Calculated properties

cubic perovskite BaO₃Zr, initial space group Amm2
functional: MACE-MPA-0 (machine-learned potential)
volume: 15.4 Å³ per atom
experimental value: volume = 14.73 Å³/atom (diffraction)

tetragonal ordered HgS₀.₇₅Te₀.₂₅ (I4̄2m), Fmm2 ordering
functional: SevenNet-l3i5 (machine-learned potential)
volume: 29.2 Å³ per atom

monoclinic O₇Sb₂Sn₂ (P2₁/c)
functional: MACE-MPA-0 (machine-learned potential)
volume: 20.1 Å³ per atom

monoclinic ordered Si₀.₅Ge₀.₅ (Pm)
functional: GFN1-xTB (tight binding)
volume: 23.1 Å³ per atom

hexagonal Co₃Rh (P6̄m2), uniaxial [0001] strain of +3.6%
functional: PBEsol
volume: 11.5 Å³ per atom

rhombohedral ordered Zr₀.₇₅Hf₀.₂₅O₂ (R3̄m)
functional: PBEsol
volume: 10.8 Å³ per atom

orthorhombic CrMoN₂ (Pmm2)
functional: PBEsol
volume: 8.9 Å³ per atom

HgZnS2 (P3m1), -0.8% uniaxial strain along [0001]
functional: Stillinger-Weber (force field)
volume: 22.2 Å³ per atom

monoclinic ordered NbAs₀.₁₂₅P₀.₈₇₅ (C2), biaxially strained by -0.75% in the (001) plane
functional: PET-MAD-S 1.6 (machine-learned potential)
volume: 16.0 Å³ per atom

trigonal ordered W₀.₅Mo₀.₅N (P3̄m1)
functional: optB88-vdW
volume: 10.3 Å³ per atom

InSb, uniaxial [111] strain of +1.6%
functional: PBEsol
volume: 35.0 Å³ per atom
experimental value: unstrained InSb (F-43m): volume = 33.98 Å³/atom (diffraction)

tetragonal Ag₂CuTi (P4/mmm), under 16 GPa pressure
functional: PBEsol
volume: 14.2 Å³ per atom